Computed values

r²SCAN0 run on Li₂AuTaSe₂S₂ in Fmm2, on the lattice of Li2AgTaSe2S2 finished: calculated smallest direct gap = 2.715 eV
HSE06+D3 run on TiSn2S5Se in Cm finished: calculated smallest direct gap = 1.445 eV
HSE06 hybrid DFT run on Ag₄CuCl₅ in R3m, +2.4% biaxial strain in the (0001) plane finished: calculated smallest direct gap = 2.111 eV, energy relative to the unstrained cell = 2.456 meV/atom, mean in-plane stress, positive in tension = 0.688 GPa
PBEsol+D3 run on ordered In₀.₅Al₀.₅As₀.₇₅Sb₀.₂₅ in Fmm2 finished: calculated smallest direct gap = 0.397 eV
HSE06 hybrid DFT run on ScAg₂InS₄ in P2/m finished: calculated smallest direct gap = 2.563 eV, median energy of the optical transitions = 6.243 eV
r²SCANh run on MgCdZn₄Se₆ in P3m1, -1.5% uniaxial strain along [1-100] finished: calculated smallest direct gap = 2.008 eV
HSE06 hybrid DFT run on Mg3Hg5S8 in R3m finished: calculated smallest direct gap = 1.260 eV
r²SCAN50 run on In6AlSb7 in R3m finished: calculated smallest direct gap = 2.225 eV
TASK run on C₇H₄BrNS in P2₁, at 1.5 GPa finished: calculated smallest direct gap = 2.925 eV
HSE06+D3 run on C₆H₆N₂O₄S in Cc, at 4.5 GPa finished: calculated smallest direct gap = 3.519 eV
TASK run on BaAl₂Ga₂O₇ in P6₃/m finished: calculated smallest direct gap = 6.409 eV
DSH run on Bi₂O₃ (bismuth oxide) in R3m finished: calculated smallest direct gap = 4.595 eV [experiment: Bi2O3 (β, tetragonal, P-421c): band gap = 2.58 eV]
GW (G0W0 from HSE06) run on La3Li3Sb4 in I-43d finished: calculated smallest direct gap = 0.559 eV
DFT-LDA run on ferroelectric perovskite cadmium titanate in Pna2₁ finished: calculated smallest direct gap = 2.320 eV [experiment: CdTiO3 (Pnma): band gap = 2.8 eV (powder, diffuse reflectance)]
r²SCAN+D3(BJ) run on C₄H₈N₁₀O₈ in P1̄ finished: calculated smallest direct gap = 2.917 eV
r²SCAN+SOC run on ordered ZrAuAl₀.₂₅Ga₀.₇₅ in P4̄3m finished: calculated smallest direct gap = 0.702 eV
PBEsol+D3(BJ) run on Cs₂GeF₂Br₂Cl₂ in Fmmm finished: calculated smallest direct gap = 2.658 eV
HSE06 hybrid DFT run on Ba₂CdBr₆ in P3̄1m finished: calculated smallest direct gap = 4.323 eV
HSE06+D3 run on β-GaSe in P63/mmc finished: calculated smallest direct gap = 1.949 eV [experiment: smallest direct gap = 1.97 eV (powder, diffuse reflectance)]
HSE06 hybrid DFT run on Sr₂ZrPbO₆ in I4/m finished: calculated smallest direct gap = 3.973 eV
HSE06 hybrid DFT run on hafnon (hafnium silicate), -0.5% uniaxial strain along [001] (remark: doubtful: the k-points may have missed a band edge, or a crossing of bands) finished: calculated smallest direct gap = 7.668 eV
HSE06 hybrid DFT run on ordered Cd₀.₇₅Mg₀.₂₅Se₀.₆₂₅Te₀.₃₇₅ in P3m1 finished: calculated smallest direct gap = 1.121 eV
PBE0-1/3 run on CdScAlSe₂Te₂ in C2 finished: calculated smallest direct gap = 3.546 eV
TASK run on CO₂ (carbon dioxide) in P4₂/mnm finished: calculated smallest direct gap = 9.677 eV